Computed values

1. Ni2HTeO6 (space group P1): r2SCAN+U largest sphere-integrated spin magnetic moment 1.67 Bohr magnetons
2. Np2NaCs3Se6 (space group C2/m): r2SCAN+rVV10 largest sphere-integrated spin magnetic moment 3.06 Bohr magnetons
3. MnVS3 (space group P21/m): r2SCAN largest sphere-integrated spin magnetic moment 3.67 Bohr magnetons
4. CaFeGe2O6 (space group C2/c): r2SCAN+U largest sphere-integrated spin magnetic moment 3.48 Bohr magnetons; vs experimental value: ordered moment 4.4 μB (for Fe, 4 K, neutron powder diffraction)
5. Mo2FeCsO8 (space group P-3m1): r2SCAN+U largest sphere-integrated spin magnetic moment 4.05 Bohr magnetons
6. Ga3Ir2Co (space group P4/mmm): r2SCAN largest sphere-integrated spin magnetic moment 1.07 Bohr magnetons
7. Al2IrCo (space group Fm-3m): r2SCAN largest sphere-integrated spin magnetic moment 0.93 Bohr magnetons
8. GaCoAg2F7 weberite: r2SCAN+U largest sphere-integrated spin magnetic moment 2.63 Bohr magnetons, average spin splitting within 1 eV below the valence band maximum 0.014 eV, mean spin-splitting energy over the first 1 eV of the unoccupied bands 0.004 eV, energy difference E_non-AM − E_AM between the most stable non-altermagnetic and altermagnetic orders 0.3 meV per magnetic atom